1T-CrTe2 by DFT-r2SCAN -> volume per atom 26.9 Å^3/atom
Cr5B3 (space group I4/mcm) by DFT-PBEsol -> volume per atom 8.9 Å^3/atom [lab value: volume = 9.91 Å³/atom (diffraction)]
Magnéli phase Ti4O7 by r²SCAN+D4 -> m_spin(Ti) 0.36 μB
greenockite (CdS) by MS2 -> incompressibility 60 GPa [lab value: bulk modulus = 62 GPa]
Bi2CdS4 (space group C2/m) by PBE0 -> ΔE_f -0.47 eV atom⁻¹
Ba2CuTeO6 (space group C2/m) by vdW-DF2 (remark: it relaxed far from the starting structure) -> ΔE_f -1.98 eV atom⁻¹
CsInCl3 (space group I4/m) by AM05 (remark: it relaxed far from the starting structure) -> volume per atom 33.6 Å^3/atom
sillenite Bi12SiO20 by r²SCAN+D4 -> elastic stiffness constant C33 138 GPa, elastic stiffness constant C44 25.7 GPa, elastic stiffness constant C66 25.7 GPa [lab value: C44 = 24.7 GPa (cubic, single crystal, 298 K)]
Cs2AgBiBr6 double perovskite by DFT-PBE (remark: the highest of several) -> ω_LO(Γ) 161 cm⁻¹
LiAl(PO4)(OH) (space group P-1) by r²SCANh -> lattice parameter a 5.021 Å, cell parameter along the b axis 5.177 Å, length of lattice vector c 7.022 Å, interaxial angle alpha 106.55 deg, beta 109.37 deg, lattice angle γ 97.88 deg [lab value: a = 5.18, b = 7.15, c = 5.04 Å (triclinic montebrasite, structure determination from earlier work, on the paper's own axes)]
CuSe3Br (space group Pmna) by DFT-r2SCAN -> calculated energy band gap 1.20 eV [lab value: CuSe3Br (phase not stated): optical gap = 2.0 eV (single crystal, 298 K, approximate value, spectral reflectance)]
CaCuP2O7 (space group P21/c) by DFT (LDA) -> total (electronic + ionic) dielectric constant 8.6 [lab value: static permittivity = 9.8 (monoclinic, ceramic, LCR meter)]